DFT results

compound & symmetry & system & functional & remark & result & measured \\
\hline
NiCu4Al5 & C2/m & (010) surface, no spin & r2SCAN meta-GGA & - & work function φ 4.77 eV & - \\
SrSn$_2$O$_3$ & Pcca, orthorhombic & - & DD-RSH-CAM with spin-orbit coupling & - & theoretical VBM–CBM gap 3.48 eV & - \\
Ni$_4$Cu$_3$Si & I4/mmm, tetragonal & - & r2SCAN meta-GGA & - & V/N 10.8 Å^3/atom & - \\
Tb$_4$Pb$_2$C & I4/mmm, tetragonal & Mg$_{\mathrm{i}}$ center & r2SCAN meta-GGA & 4f moments left out & single-atom magnesium binding energy in the host -0.74 eV; voltage on addition of one Mg atom -0.37 V; lattice volume expansion due to a single magnesium interstitial 14.5 Å3; difference in total cell magnetic moment (with minus without one interstitial Mg atom) 0.00 μB & - \\
TlLaTe$_4$ & P4/nbm, tetragonal & atoms: as cut & G0W0@r2SCAN & - & theoretical QP gap at the G0W0 level 0.87 eV & - \\
Mn2FeTaO6 & R3 & - & r2SCAN+U & - & V/N 11.3 Å^3/atom & - \\
2H-ZnSe & - & - & r2SCAN meta-GGA & - & V/N 22.8 Å^3/atom & volume 22.39 Å³/atom (diffraction) \\
Cu$_5$Ge$_2$ & Cmcm, orthorhombic & - & r2SCAN meta-GGA & - & equilibrium crystal shape (ECS) elongation 1.11; flatness of the Wulff construction 1.071; ⟨γ⟩_Wulff 1.06 J/m2; E$_{form}$ (5 nm NP) 0.184 eV atom⁻¹; sphericity of the equilibrium crystal shape 0.95 & - \\